| Crystal | Space group | Case | Method | Calculated band gap [eV] | experiment |
|---|---|---|---|---|---|
| rutile tin dioxide | P4₂/mnm | +2.4% biaxial strain in the (110) plane, other dimensions held | HSEsol | 2.07 | unstrained SnO2 (P42/mnm): band gap 3.6 eV (300 K, optical) |
| BaSrZr₂O₆ | Cmmm | - | r2SCAN | 3.79 | - |
| CaHfO₂S | P4/mmm | - | PBE | 2.17 | - |
| SiO2 | Pccn | +3% biaxial strain in the (100) plane | PBEsol | 5.23 | unstrained SiO2 (phase not stated): band gap 9.0 eV (300 K) |
| MgZnO2 | Pmc21 | +1.6% uniaxial strain along [100], other dimensions held | HSE06@PBE | 3.78 | Mg0.5Zn0.5O (alloy): band gap 4.5 eV (film, metastable solid solution) |
| ordered Ni₃Ge₀.₅Si₀.₅ | P4/mmm | - | PW91 | 0.00 | - |
| LaAsAl₂O₆ | R32 | - | PBE | 1.12 | - |
| K₂Ag₂SeTe | P4mm | +1% biaxial strain in the (001) plane | WC | 0.55 | - |
| Tl₃SbTe₃ | R3m | +4.5% shear strain between [1-100] and [0001] | PBEsol0 | 1.45 | - |
| h-boron nitride | - | - | HSE06@PBE | 4.78 | band gap 6.08 eV (hexagonal layered, two-photon excitation spectroscopy) |
| Fe₂Ni₄GeSi | P4/mmm | +2% biaxial strain in the (001) plane | r2SCAN | 0.00 | - |
| Au₂In | Amm2 | - | PBE+D3(BJ) | 0.00 | - |
| nickel diarsenide (NiAs₂) | Fm3̄m | +1.5% uniaxial strain along [110] | r2SCAN | 0.00 | unstrained NiAs2 (β, rammelsbergite, marcasite type, Pnnm): band gap 0.05 eV (ceramic, thermal gap, approximate, from data at 400-500 K, resistivity vs temperature) |
| Cu₂PbZrS₄ | Pm | - | HSEsol | 0.74 | - |
| indium monosulfide (InS) | - | isolated sheet, +3.2% uniaxial strain in its plane, at right angles to a shortest lattice vector | r2SCAN | 1.96 | - |
| ordered Sn₀.₃Ge₀.₆Si₀.₁ | R3m | +1% biaxial strain in the (0001) plane | PW91 | 0.00 | - |